We ran DFT (PBEsol) on CsCl-type AlRu (cell parameters taken from TiRu) and found that its C44 is 108.0 GPa, its Poisson's ratio (Voigt–Reuss–Hill average) is 0.259, its polycrystalline longitudinal elastic wave velocity vl is 6.163 km/s, its shear sound speed (polycrystalline) is 3.514 km/s and its ΘD (elastic) is 480.8 K. In experiments on unstrained AlRu (Pm-3m), the Poisson's ratio is 0.28 (polycrystal, experimental column of Table 8).
We ran r2SCAN meta-GGA on B1 cadmium(II) telluride (cell parameters taken from HgTe) and found that its C44 is 19.41 GPa, its Poisson's ratio (Voigt–Reuss–Hill average) is 0.316, its polycrystalline longitudinal elastic wave velocity vl is 3.429 km/s, its shear sound speed (polycrystalline) is 1.778 km/s and its ΘD (elastic) is 194.4 K. Experiment gives unstrained CdTe (F-43m) a longitudinal speed of sound of 3.08 km/s. Experiment gives unstrained CdTe (sphalerite, F-43m) a Debye temperature of 164 K (0 K). Experiment gives unstrained CdTe (zincblende, F-43m) a Poisson's ratio of 0.41 and a transverse speed of sound of 1.7 km/s (300 K).
We ran CHGNet 0.3.0 (machine-learned potential) on NiFe3O6 [R3] and found that its C44 is 47.51 GPa, its Poisson's ratio (Voigt–Reuss–Hill average) is 0.307, its polycrystalline longitudinal elastic wave velocity vl is 5.780 km/s, its shear sound speed (polycrystalline) is 3.049 km/s and its ΘD (elastic) is 465.1 K.
We ran SevenNet-0 (machine-learned potential) on MnFe3Ni12 [P4/mmm] and found that its C44 is 76.84 GPa, its Poisson's ratio (Voigt–Reuss–Hill average) is 0.354, its polycrystalline longitudinal elastic wave velocity vl is 5.392 km/s, its shear sound speed (polycrystalline) is 2.562 km/s and its ΘD (elastic) is 384.6 K.
When B4N3P [P-43m] is calculated with DFT (PBEsol), the C44 is 306.0 GPa, the Poisson's ratio (Voigt–Reuss–Hill average) is 0.147, the Vickers hardness (empirical model) is 40.21 GPa, the polycrystalline longitudinal elastic wave velocity vl is 13.93 km/s, the shear sound speed (polycrystalline) is 8.957 km/s and the ΘD (elastic) is 1512 K.
We ran PET-MAD-S 1.6 (machine-learned potential) on Ba2Hf2N3H3 [P-4m2] and found that its C44 is 65.66 GPa, its Poisson's ratio (Voigt–Reuss–Hill average) is 0.238, its polycrystalline longitudinal elastic wave velocity vl is 5.081 km/s, its shear sound speed (polycrystalline) is 2.979 km/s and its ΘD (elastic) is 399.1 K.
When Sr3VMoO7 [I4mm] is calculated with MACE-MPA-0 (machine-learned potential), the C44 is 56.04 GPa.
We ran PET-OMat-S (machine-learned potential) on Ni2Cu2CdGe [P-6m2] and found that its C44 is 10.74 GPa, its Poisson's ratio (Voigt–Reuss–Hill average) is 0.413, its polycrystalline longitudinal elastic wave velocity vl is 4.305 km/s, its shear sound speed (polycrystalline) is 1.655 km/s and its ΘD (elastic) is 235.1 K.
We ran rVV10 on Ge2SbInS5 [P3m1] and found that its C44 is 19.21 GPa and its Poisson's ratio (Voigt–Reuss–Hill average) is 0.303.
When NaBiO2 [R-3m] is calculated with MACE-MPA-0 (machine-learned potential), the C44 is 22.31 GPa, the Poisson's ratio (Voigt–Reuss–Hill average) is 0.282, the polycrystalline longitudinal elastic wave velocity vl is 3.826 km/s, the shear sound speed (polycrystalline) is 2.107 km/s and the ΘD (elastic) is 279.1 K.
When MoNbN2 [P-6m2] is calculated with MACE-MPA-0 (machine-learned potential), the C44 is 77.48 GPa, the Poisson's ratio (Voigt–Reuss–Hill average) is 0.351, the polycrystalline longitudinal elastic wave velocity vl is 7.470 km/s, the shear sound speed (polycrystalline) is 3.577 km/s and the ΘD (elastic) is 546.3 K.
We ran MACE-MPA-0+D3(BJ) (machine-learned potential) on TlGaSSe [P3m1] and found that its C44 is 9.00 GPa.
We ran DFT (PBEsol) on GaAs [R-3m] (on the lattice of GaP) and found that its C44 is 37.54 GPa, its Poisson's ratio (Voigt–Reuss–Hill average) is 0.330, its polycrystalline longitudinal elastic wave velocity vl is 5.379 km/s, its shear sound speed (polycrystalline) is 2.707 km/s and its ΘD (elastic) is 332.0 K. Measurements on unstrained GaAs (F-43m) find a longitudinal speed of sound of 5150 m/s and a transverse speed of sound of 3.35 km/s (single crystal, 300 K, piezoelectrically active shear mode). Measurements on unstrained GaAs (sphalerite, F-43m) find a Poisson's ratio of 0.29. Measurements on unstrained GaAs (zincblende, F-43m) find a Debye temperature of 346 K (from elastic constants).
We ran DFT (PBEsol) on SnGe2S3 [P3m1] and found that its C44 is 42.66 GPa.
When CoPtFe [P3m1] is calculated with EAM (force field), the C44 is 43.95 GPa, the Poisson's ratio (Voigt–Reuss–Hill average) is 0.375, the polycrystalline longitudinal elastic wave velocity vl is 4.158 km/s, the shear sound speed (polycrystalline) is 1.862 km/s and the ΘD (elastic) is 270.9 K.
When Mg2GeSiO6 [R3] is calculated with MACE-MPA-0 (machine-learned potential), the C44 is 85.22 GPa, the Poisson's ratio (Voigt–Reuss–Hill average) is 0.250, the polycrystalline longitudinal elastic wave velocity vl is 8.613 km/s, the shear sound speed (polycrystalline) is 4.976 km/s and the ΘD (elastic) is 775.1 K.
When B2 nickel monoaluminide is calculated with DFT (PBEsol), the C44 is 128.2 GPa, the Poisson's ratio (Voigt–Reuss–Hill average) is 0.302, the polycrystalline longitudinal elastic wave velocity vl is 6.778 km/s, the shear sound speed (polycrystalline) is 3.611 km/s and the ΘD (elastic) is 528.6 K. When it is measured, the C44 is 112.1 GPa (single crystal) and the Poisson's ratio is 0.31 (single crystal, aggregate average of measured single-crystal constants).
We ran PET-OMAD-S+D3(BJ) (machine-learned potential) on YSc2N3 [P-3m1] and found that its C44 is 163.2 GPa, its Poisson's ratio (Voigt–Reuss–Hill average) is 0.188, its polycrystalline longitudinal elastic wave velocity vl is 8.877 km/s, its shear sound speed (polycrystalline) is 5.502 km/s and its ΘD (elastic) is 791.7 K.
When HfWN2 [P-6m2] is calculated with SevenNet-l3i5 (machine-learned potential) (remark: doubtful: it relaxed to a cell whose proportions differ from the given one's by over 8%), the C44 is 116.3 GPa, the Poisson's ratio (Voigt–Reuss–Hill average) is 0.397, the polycrystalline longitudinal elastic wave velocity vl is 5.631 km/s, the shear sound speed (polycrystalline) is 2.330 km/s and the ΘD (elastic) is 353.1 K.
When BiSc2InN4 [P4/mmm] (cell parameters taken from YSc2InN4) is calculated with SevenNet-0 (machine-learned potential), the C44 is 63.89 GPa.
We ran MACE-MPA-0 (machine-learned potential) on InScSe3 [P63/mmc] and found that its C44 is 18.61 GPa and its Poisson's ratio (Voigt–Reuss–Hill average) is 0.395.
We ran PET-OMat-S (machine-learned potential) on HfZrPd2Al2 [P-62m] and found that its C44 is 78.57 GPa, its Poisson's ratio (Voigt–Reuss–Hill average) is 0.338, its polycrystalline longitudinal elastic wave velocity vl is 4.813 km/s, its shear sound speed (polycrystalline) is 2.379 km/s and its ΘD (elastic) is 304.8 K.
We ran SevenNet-l3i5 (machine-learned potential) on TiMoN [P3m1] and found that its C44 is 74.58 GPa, its Poisson's ratio (Voigt–Reuss–Hill average) is 0.356, its polycrystalline longitudinal elastic wave velocity vl is 7.360 km/s, its shear sound speed (polycrystalline) is 3.482 km/s and its ΘD (elastic) is 508.8 K.
We ran AM05 on delta-hafnium(III) nitride and found that its C44 is 127.6 GPa, its Poisson's ratio (Voigt–Reuss–Hill average) is 0.252, its polycrystalline longitudinal elastic wave velocity vl is 6.093 km/s, its shear sound speed (polycrystalline) is 3.509 km/s and its ΘD (elastic) is 517.3 K. In experiments on it, the C44 is 150 GPa (295 K, neutron scattering), the Poisson's ratio is 0.28 (sound velocity) and the Debye temperature is 421 K (B1, calorimetric, computed per mole of metal atoms only, low-temperature specific heat).
When In3GaAs2P2 [P-4m2] is calculated with DFT (PBE) (remark: doubtful), the C44 is 36.18 GPa, the Poisson's ratio (Voigt–Reuss–Hill average) is 0.283, the Vickers hardness (empirical model) is 3.984 GPa, the polycrystalline longitudinal elastic wave velocity vl is 4.219 km/s, the shear sound speed (polycrystalline) is 2.320 km/s and the ΘD (elastic) is 258.2 K.
When VMo2CrN4 [P-3m1] is calculated with MACE-MPA-0 (machine-learned potential), the C44 is 183.0 GPa, the Poisson's ratio (Voigt–Reuss–Hill average) is 0.301, the polycrystalline longitudinal elastic wave velocity vl is 9.052 km/s, the shear sound speed (polycrystalline) is 4.825 km/s and the ΘD (elastic) is 760.6 K.
We ran MACE-MPA-0 (machine-learned potential) on La2Ti2O5S [P4/mmm] and found that its C44 is 10.04 GPa.
When Li7Au2N3 [R-3m] is calculated with MACE-MPA-0+D3(BJ) (machine-learned potential), the C44 is 27.12 GPa.
When La2PbHfO6 [R-3] is calculated with SevenNet-0 (machine-learned potential), the C44 is 31.01 GPa, the Poisson's ratio (Voigt–Reuss–Hill average) is 0.304, the polycrystalline longitudinal elastic wave velocity vl is 4.177 km/s, the shear sound speed (polycrystalline) is 2.218 km/s and the ΘD (elastic) is 289.8 K.
When Sc2BiNiO6 [R3] is calculated with MACE-MPA-0 (machine-learned potential), the C44 is 67.03 GPa, the Poisson's ratio (Voigt–Reuss–Hill average) is 0.321, the polycrystalline longitudinal elastic wave velocity vl is 6.252 km/s, the shear sound speed (polycrystalline) is 3.212 km/s and the ΘD (elastic) is 461.4 K.
When ZnHgTe2 [P3m1] (cell parameters taken from CdHgTe2) is calculated with DFT (PBEsol), the C44 is 14.86 GPa, the Poisson's ratio (Voigt–Reuss–Hill average) is 0.244, the polycrystalline longitudinal elastic wave velocity vl is 2.793 km/s, the shear sound speed (polycrystalline) is 1.624 km/s and the ΘD (elastic) is 164.9 K.
We ran r2SCAN+rVV10 on 3R graphite (carbon) (initially R-3m, polymorph 1) and found that its C44 is 5.22 GPa and its Poisson's ratio (Voigt–Reuss–Hill average) is 0.205. Measurements on C (diamond, Fd-3m) find a Poisson's ratio of 0.07 (CVD).